Within r²SCAN+rVV10, a (0 1 0)-oriented surface of double perovskite La2NiTiO6 (film 11.1 angstroms in thickness) is found to have a computed band gap of 2.0 eV.
Ba2Mg2As2O (I4/mmm) was studied in HSE06, where its computed band gap equals 0.9 eV.
A (1 0 0)-oriented surface of Sc2Ga3AlN6 (C2/m) (film 13.6 angstroms in thickness) was studied in r2SCAN, where its computed band gap equals 1.4 eV.
Hf5NbRh4 (P4/mmm) was studied in vdW-DF2, where its computed band gap equals 0.0 eV.
Zr3SiO (Cmcm) was studied in HSE06, where its computed band gap equals 0.0 eV.
A (1 0 1)-oriented surface of VRuAg2 (P4/nmm) (film 8.6 angstroms in thickness) was studied in PBEsol, where its computed band gap equals 0.0 eV.
Within PBEsol, Cs8Rb2KNaAs4 (Imm2) is found to have a computed band gap of 0.0 eV.
The (010) surface of GaAl3P2Sb2 (Cm) (6.2 Å film) was studied in HISS, where its computed band gap equals 1.0 eV.
A (10-10)-oriented surface of YNi2Ge (P6_3/mmc) (film 3.5 angstroms in thickness) was studied in LDA, where its computed band gap equals 0.0 eV.
In2Al3P4Sb (R3m) was studied in LDA, where its computed band gap equals 0.5 eV.
A (11-20)-oriented surface of Ba2Au2SnAs (P-6m2) (film 9.2 angstroms in thickness) was studied in PBEsol, where its computed band gap equals 0.0 eV.
Within HSE06, Y2Ir2O7 (Fd-3m) is found to have a computed band gap of 0.0 eV. When Y2Ir2O7 (Fd-3m) is measured, the band gap is 0.4 eV (optical conductivity at low temperature).
Within SG4, CsClF6 (R-3m) is found to have a computed band gap of 3.2 eV.
Within HSE06, HfTi2Ga2 (P4/mbm) is found to have a computed band gap of 0.0 eV.
CaIrAu (Imma) was studied in vdW-DF3-opt2, where its computed band gap equals 0.0 eV.
A (1 0 0)-oriented surface of ScTaCo2Bi2 (Pmn2_1) (film 4.3 angstroms in thickness) was studied in HLE16, where its computed band gap equals 0.4 eV.
A (1 1 0)-oriented surface of Li2CaBr4 (C2/m) (film 4.0 angstroms in thickness) was studied in HISS, where its computed band gap equals 5.9 eV.
Within LDA, the (11-20) surface of Pd3Ge4 (R-3m) (5.9 Å film) is found to have a computed band gap of 0.0 eV.
A (1 1 0)-oriented surface of Hf2ZnIn (P4/mmm) (film 8.5 angstroms in thickness) was studied in HISS, where its computed band gap equals 0.0 eV.
SrPbCu4O6 (C2/m) was studied in HSE06, where its computed band gap equals 0.0 eV.
Within MS-B86bl, a (1 0 0)-oriented surface of In4PAs2Sb (I-42m) (film 15.4 angstroms in thickness) is found to have a computed band gap of 0.0 eV.
Cd3ZnS2Se2 (Amm2) was studied in PBEsol, where its computed band gap equals 0.0 eV.
Within HSEsol, a (010)-oriented film of Cd4ZnS5 (thickness ≈ 10 Å, indexed as {110} in the underlying cubic cell, Se substituted for the outermost S) is found to have a computed band gap of 2.3 eV.
Within r2SCAN, the (110) surface of Nb5In (P4/mmm) (4.8 Å film) is found to have a computed band gap of 0.0 eV.
The (110) surface of Mn4Co3Ni (P4/mmm) (8.0 Å film) was studied in HSE06, where its computed band gap equals 0.0 eV.
Ba4Pd2Au (R-3m) was studied in r2SCAN, where its computed band gap equals 0.0 eV.
Within HSE06, a (11-20)-oriented surface of SrMnF6 (R-3m) (film 7.1 angstroms in thickness) is found to have a computed band gap of 5.5 eV.
LiAlS2 (I-42d) was studied in PBEsol0, where its computed band gap equals 5.1 eV.
Within HSE06, Sn2Si7C3 (Cm) is found to have a computed band gap of 0.0 eV.
TaOsSb (F-43m) was studied in OFR2, where its computed band gap equals 0.7 eV.
The (100) surface of ZrNiCuSi2 (I-4m2) (3.7 Å film) was studied in HISS+SOC, where its computed band gap equals 0.0 eV.
orthorhombic lanthanum indate (Pnma) was studied in HSE06@PBE, where its computed band gap equals 4.3 eV.